DFT results

[r2SCAN meta-GGA] rhombohedral Al5Mo (space group #167): volume = 15.2 Å³/atom; vs measured: volume 15.47 Å³/atom (diffraction)
[GGA-PBEsol] A15 PtNb3 (space group #223): volume = 16.9 Å³/atom; vs measured: volume 17.13 Å³/atom (diffraction)
[r2SCAN meta-GGA] trigonal ZnMgFr2I6 (space group #164): volume = 42.0 Å³/atom
[LAK] SrBeSbH (space group P3m1): volume = 19.8 Å³/atom
[MACE-MPA-0 (machine-learned potential)] tetragonal PtLaN (space group #131): volume = 18.5 Å³/atom
[HSE06 hybrid DFT] orthorhombic GaTi (space group #38): volume = 15.6 Å³/atom
[GGA-PBEsol] trigonal Ag2PtPd3S6 (space group #164), at 4 GPa: volume = 16.9 Å³/atom
[r2SCAN+D3(BJ)-ATM+SOC] monoclinic Bi2Sc6SbS3 (space group #12): volume = 21.4 Å³/atom